Compound; Symmetry; System; Method; Remark; Result; measured
Zn2RhBa; R3m, #160; with the lattice vectors of BaRhCu2; PBEsol; -; resistivity ρ at 300 K 39.4 μΩ cm; -
ZnMg4Se5; I-4m2, #119; -; WC; -; lowest q = 0 optical phonon frequency ν_opt (minus sign if imaginary) 47.59 1/cm; -
TeSbBr; P3m1, #156; -; PET-OMat-S+D3(BJ) (machine-learned potential); -; E_f -0.48 eV/atom; -
Zn3CdSe4; R3m, #160; biaxially strained by +2.4% in the (11-20) plane; HSE06; without LO-TO splitting; highest phonon wavenumber at q = 0 (without LO–TO splitting) 225 1/cm; -
Zr4CO3; Pm-3m, #221; -; MACE-MPA-0 (machine-learned potential); -; cell volume per atom 12.5 Å³ per atom; -
AlInP2; P3m1, #156; biaxially strained by -1.5% in the (0001) plane; LDA; -; "strain energy per atom 5.708 meV per atom; average in-plane stress (tensile positive) -2.653 GPa"; -
SrBa7O8; P-6m2, #187; -; PBEsol; -; calculated energy gap 2.43 eV; -
Cd3PBr2Cl; Pm, #6; -; PET-OMAD-S (machine-learned potential); -; "VRH shear modulus G 6.07 GPa; aggregate Young's modulus Y (VRH) 15.97 GPa; polycrystalline Poisson's ratio ν (Hill average) 0.315; isotropic aggregate V_P 2.323 km/s; aggregate shear-wave velocity V_S 1.208 km/s; Debye characteristic temperature from elastic data 126.6 K"; -
Mg8Cu2AlZn; P422; -0.5% uniaxial strain along [001]; HSE06; -; electronic density of states near the Fermi level (within about 0.4 eV) 0.317 states/eV per atom; -
CN; Pnnm; +1% uniaxial strain along [010], other dimensions held; HSE06; without LO-TO splitting; highest phonon wavenumber at q = 0 (without LO–TO splitting) 1395 1/cm; unstrained CN (Pbca): highest zone-centre phonon 2340 cm⁻¹ (20 K, Raman spectroscopy)
Pb5S2Te3; C2/m; -; PET-OMat-S (machine-learned potential); -; incompressibility 40 GPa; -
Sr4AsP; Cmcm, #63; -; PBEsol; -; cell volume per atom 30.6 Å³ per atom; -
TiAl3N4; Pm-3m; -; PBEsol; -; calculated energy gap 0.00 eV; -
Cr3N; P6_322, #182; biaxially strained by -4.5% in the (0001) plane; GAM; -; "electronic density of states near the Fermi level (within about 0.2 eV) 0.977 states/eV per atom; strain energy per atom 70.26 meV per atom; average in-plane stress (tensile positive) -25.56 GPa"; -
MnFe3; Pm-3m; -; HSE06; -; lowest q = 0 optical phonon frequency ν_opt (minus sign if imaginary) 192.7 1/cm; -
Nb3Rh; Pm-3n; +2% biaxial strain in the (111) plane; HSE06; -; calculated energy gap 0.00 eV; unstrained Nb3Rh (Pm-3n): band gap 0 eV (a metal, no gap)